SmBiW2O9 (Pnma) by vdW-DF3-opt2 -> mean atomic volume 14.2 Å3/atom [experimental value: volume = 14.09 Å³/atom (293 K, diffraction)]